Simulation summary

Compound; Symmetry; Case; Functional; Calculated direct band gap [eV]; experimental value
YScTa2O8; P2, no. 3; uniaxial [010] strain of +1.6%; DFT-PBE; 4.207; -
Hf3S5Te; -; nanosheet, +6% in-plane biaxial strain; HSE06@PBE; 2.657; -
CuAu-ordered InGaP2; P-4m2; -; GW (G0W0 from PBE); 1.402; Ga0.5In0.5P (alloy, F-43m): band gap 1.9 eV (298 K, direct, random alloy (disordered Ga/In))
Mg2TiHfO6; R3, no. 146; lattice parameters set to Mg2TiGeO6 values; PBEsol0; 6.478; -
GaAlSb2; P-4m2; -; GW (G0W0 from PBEsol); 1.220; -
Ge2SSe; -; nanosheet, +1.2% in-plane biaxial strain; DFT-PBE; 1.458; -
rutile-type silica; -; uniaxial [110] strain of +3%; GW (G0W0 from PBE); 7.604; unstrained SiO2 (P42/mnm): optical gap 8.75 eV (single crystal, 290 K, optical absorption threshold)
CuAu-ordered Ga2PAs; P-4m2; -1.6% biaxial strain in the (001) plane; HSE06@PBE; 1.686; GaP0.5As0.5 (alloy, F-43m): smallest direct gap 2.04 eV (polycrystal, 1e+17 carriers per cm³, 300 K, electroreflectance)
K2PdCl4 (potassium tetrachloropalladate(II)); P4/mmm, no. 123; biaxially strained by +1.2% in the (100) plane; DFT-HSE06; 2.878; unstrained K2PdCl4 (P4/mmm): optical gap 1.83 eV (single crystal, 8 K, optical absorption)
ZnWO4 (zinc tungstate); P2/c, no. 13; -; HSE06@PBE; 4.777; -
GeZr2SiO8; Cmm2, no. 35; -; PBE+U; 2.485; -
NaLiTaNbO6; R3, no. 146; -; DFT-PBEsol; 3.221; -
H2O; P42nm; -; HSE06@PBE; 7.729; H2O (ice, P63/mmc): optical gap 7.4 eV (ultraviolet absorption edge)
Ge5STe4; Cm, no. 8; (001)-plane biaxial strain: +2.4%, cell clamped out of plane; DFT-r2SCAN; 0.876; -
WS2 (tungsten disulfide); P6_3/mmc, no. 194; biaxially strained by -0.8% in the (0001) plane; DFT (LDA); 1.920; unstrained WS2 (P63/mmc): smallest direct gap 1.98 eV (300 K, A exciton transition energy, exciton binding not added)
NaLi2F3; Immm; -; HSE06@PBE; 9.774; -
SrSnO2; R3m, no. 160; -; GW (G0W0 from PBE); 3.181; -
W4S5Se3; Cm, no. 8; Cm site ordering, fraction of unlike pairs = 45%; DFT-PBE; 1.324; -
wurtzite CdSe; P63mc; -; DFT-HSE06; 1.622; band gap 1.8 eV (hexagonal)
cubic Ba2BiTaO6; -; -; DFT-PBEsol; 2.511; Ba2BiTaO6 (R-3): band gap 3.2 eV (film, 40 nm, optical absorption)
wurtzite AlN; P63mc; -; GW (G0W0 from LDA); 5.643; band gap 6.2 eV (2H, 300 K)
Al2NP; R3m, no. 160; -; LAK; 0.146; -
Hf2N2O; C2/c, no. 15; biaxially strained by -2% in the (001) plane; DFT-r2SCAN; 2.578; -
HfPtS4; P2/m, no. 10; uniaxial [001] strain of -1.5%; GW (G0W0 from PBE); 1.510; -